DFT results

When BeHgMg2Te4 (R3m, #160) is calculated with GGA-PBEsol (remark: without LO-TO splitting), the highest optical phonon frequency at Γ is 453 cm-1. When TaWTi2C4 (P3m1, #156) is calculated with PET-OMat-S (machine-learned potential) (remark: without LO-TO splitting), the highest optical phonon frequency at Γ is 713 cm-1. We ran HISS on SrCuO6I (P312) (+0.75% uniaxial strain along [1-100]) (remark: without LO-TO splitting) and found that its highest optical phonon frequency at Γ is 778 cm-1. We ran MACE-MPA-0 (machine-learned potential) on Ba2LuPdO6 (Fm-3m) (remark: without LO-TO splitting) and found that its highest optical phonon frequency at Γ is 622 cm-1. When Pb2BiNbO6 (R3, #146) is calculated with rVV10 (remark: without LO-TO splitting), the highest optical phonon frequency at Γ is 656 cm-1. When CuAu-ordered copper aluminum diselenide is calculated with GGA-PBEsol (remark: without LO-TO splitting), the highest optical phonon frequency at Γ is 383 cm-1. When ordered Ge0.75Si0.25O2 (Pmmm, #47) is calculated with r²SCAN (remark: without LO-TO splitting), the highest optical phonon frequency at Γ is 894 cm-1. When Rh2CoAl3 (P4/mmm, #123) is calculated with PET-OMat-S (machine-learned potential) (remark: without LO-TO splitting), the highest optical phonon frequency at Γ is 384 cm-1. We ran r²SCAN+D3(BJ) on MgTiO3 (magnesium titanate) (Cmcm, #63) (remark: without LO-TO splitting) and found that its highest optical phonon frequency at Γ is 727 cm-1. Experimentally, MgTiO3 (R-3) has a highest zone-centre phonon of 714 cm⁻¹ (powder, 293 K, Raman spectroscopy). We ran HSE on Zn3HfTi2N6 (C2/m, #12) (remark: without LO-TO splitting) and found that its highest optical phonon frequency at Γ is 695 cm-1. When YPd (Cmcm, #63) (ε_[010] = +2.4%, uniaxial) is calculated with r²SCAN (remark: without LO-TO splitting), the highest optical phonon frequency at Γ is 160 cm-1. We ran SevenNet-l3i5 (machine-learned potential) on B19 nitinol (remark: doubtful: it relaxed to a cell whose proportions differ from the given one's by over 8%; without LO-TO splitting) and found that its highest optical phonon frequency at Γ is 259 cm-1. We ran r²SCAN on InGaAlP3 (P3m1, #156) ((0001) plane strained biaxially by +1.5%) (remark: without LO-TO splitting) and found that its highest optical phonon frequency at Γ is 437 cm-1. When GaCl2I (C2/m, #12) (at 4.5 gigapascals) is calculated with HSE06+D3 (remark: without LO-TO splitting), the highest optical phonon frequency at Γ is 431 cm-1. When RbKS5 (Cm) is calculated with GGA-PBEsol (remark: without LO-TO splitting), the highest optical phonon frequency at Γ is 489 cm-1. We ran rev-vdW-DF2 on ZnGeTe2 (R3m) (remark: without LO-TO splitting) and found that its highest optical phonon frequency at Γ is 178 cm-1.